First-principles data

S4 Se4 Sn3 Ti1 (Pm, no. 6) (-3% uniaxial strain along [010]) was studied in r2SCAN+rVV10, where its cell volume per atom equals 23.8 A^3/atom.

the Pt-Al-Sn compound Pt9AlSn2 (P4/mmm, no. 123) was studied in MACE-MPA-0 (machine-learned potential), where its K0 equals 214 GPa.

Measurements on YPd2Al (P63/mmc) find a = 4.339, c = 9.105 Å (single crystal, single-crystal X-ray diffraction). Within r2SCAN, the Y-Pd-Al compound YPd2Al (P63/mmc, no. 194) is found to have an a of 4.348 Å, a lattice parameter c of 9.142 Å, a calculated density of 7.293 g/cc, an average distance from each atom to its closest neighbor of 2.698 Å, a shortest center-to-vertex distance in the Pd coordination polyhedron of 2.609 Å and a d_max from Pd to its first coordination shell of 3.154 Å.

Within PBEsol, Au6 B1 Bi2 (Fm-3m, no. 225) is found to have a polycrystalline P-wave velocity of 2.986 km/s, a transverse elastic wave velocity in the polycrystal of 0.749 km/s and an elastic Debye temperature θD of 96.02 K.